DFT results

crystal; space group; functional; remark; result; experiment
monoclinic CuF₂; -; r2SCAN+rVV10; -; "site magnetic moment (max.) 0.74 Bohr magnetons; magnetic polarization J 0.00 T; lowest energy among non-FM spin configurations, referenced to FM -25 meV per magnetic atom"; ordered moment = 0.75 μB (monoclinic distorted rutile, for Cu, neutron powder diffraction)
CuFeGa2Te4; P3m1; r2SCAN+rVV10; -; "site magnetic moment (max.) 3.26 Bohr magnetons; magnetic polarization J 0.00 T; absolute value of the spin polarization at EF 0.0 %; lowest energy among non-FM spin configurations, referenced to FM -250.7 meV per magnetic atom"; -
B2 VRu; Pm3̄m, #221; DFT-PBE; -; "site magnetic moment (max.) 0.57 Bohr magnetons; magnetic polarization J 0.25 T; absolute value of the spin polarization at EF 48 %; lowest energy among non-FM spin configurations, referenced to FM 5 meV per magnetic atom"; -
monoclinic LiCaFeAs₂; P2₁/c, #14; DFT-r2SCAN; -; "site magnetic moment (max.) 3.24 Bohr magnetons; magnetic polarization J 0.00 T; lowest energy among non-FM spin configurations, referenced to FM -367 meV per magnetic atom"; -
tetragonal BaCrS₂; P4/nmm, #129; DFT-r2SCAN; the magnetic order is undecided; "site magnetic moment (max.) 3.31 Bohr magnetons; magnetic polarization J 0.00 T; lowest energy among non-FM spin configurations, referenced to FM -4 meV per magnetic atom"; -
hexagonal Nb₂PTe₂; P6₃/mmc, #194; r2SCAN+rVV10; -; "site magnetic moment (max.) 0.13 Bohr magnetons; magnetic polarization J 0.04 T; absolute value of the spin polarization at EF 36 %; lowest energy among non-FM spin configurations, referenced to FM 0.0 meV per magnetic atom"; -
cubic V₃PtO; Pm3̄m, #221; DFT-r2SCAN; -; "site magnetic moment (max.) 1.39 Bohr magnetons; magnetic polarization J 0.00 T; absolute value of the spin polarization at EF 0.0 %; lowest energy among non-FM spin configurations, referenced to FM -130 meV per magnetic atom"; -
L12 FePt₃; Pm3̄m, #221; DFT-r2SCAN; -; "site magnetic moment (max.) 3.61 Bohr magnetons; magnetic polarization J 0.00 T; absolute value of the spin polarization at EF 0.0 %; lowest energy among non-FM spin configurations, referenced to FM -36 meV per magnetic atom"; "ordered moment = 3.3 μB (Cu3Au type, for Fe, atomically ordered, neutron diffraction); Fe0.25Pt0.75 (alloy, Fm-3m): saturation moment per atom = 0.94 μB (4.2 K, magnetization)"
alpha-MnS; Fm-3m; DFT-r2SCAN; -; "site magnetic moment (max.) 4.30 Bohr magnetons; magnetic polarization J 0.00 T; lowest energy among non-FM spin configurations, referenced to FM -116 meV per magnetic atom"; ordered moment = 5 μB (α, for Mn, low temperature, neutron diffraction)
hexagonal Ba₃CdN; P6₃/mmc, #194; DFT-PBEsol; -; "site magnetic moment (max.) 0.11 Bohr magnetons; magnetic polarization J 0.04 T; absolute value of the spin polarization at EF 7 %; lowest energy among non-FM spin configurations, referenced to FM 4 meV per magnetic atom"; -
Cu2IrO3; C2/m; DFT-r2SCAN; -; "site magnetic moment (max.) 0.74 Bohr magnetons; magnetic polarization J 0.16 T; absolute value of the spin polarization at EF 87 %; lowest energy among non-FM spin configurations, referenced to FM 17 meV per magnetic atom"; -
cubic BaRh₂; Fd3̄m, #227; r2SCAN+rVV10; -; "site magnetic moment (max.) 0.28 Bohr magnetons; magnetic polarization J 0.10 T; absolute value of the spin polarization at EF 34 %; lowest energy among non-FM spin configurations, referenced to FM 9 meV per magnetic atom"; -
hexagonal Re₂Co; P6₃/mmc, #194; DFT-PBE; -; "site magnetic moment (max.) 0.33 Bohr magnetons; magnetic polarization J 0.00 T; absolute value of the spin polarization at EF 0.0 %; lowest energy among non-FM spin configurations, referenced to FM -1 meV per magnetic atom"; -
orthorhombic Sc₃FeC₄; Immm, #71; DFT-r2SCAN; -; "site magnetic moment (max.) 2.26 Bohr magnetons; magnetic polarization J 0.06 T; absolute value of the spin polarization at EF 5 %; lowest energy among non-FM spin configurations, referenced to FM -42 meV per magnetic atom"; -
UBeB12; F-43m; DFT-r2SCAN; -; "site magnetic moment (max.) 1.22 Bohr magnetons; magnetic polarization J 0.00 T; absolute value of the spin polarization at EF 0.0 %; lowest energy among non-FM spin configurations, referenced to FM -27 meV per magnetic atom"; -
Ba3TiAu4; I-43m; DFT-PBEsol; -; "site magnetic moment (max.) 0.90 Bohr magnetons; magnetic polarization J 0.00 T; absolute value of the spin polarization at EF 0.0 %; lowest energy among non-FM spin configurations, referenced to FM -4 meV per magnetic atom"; -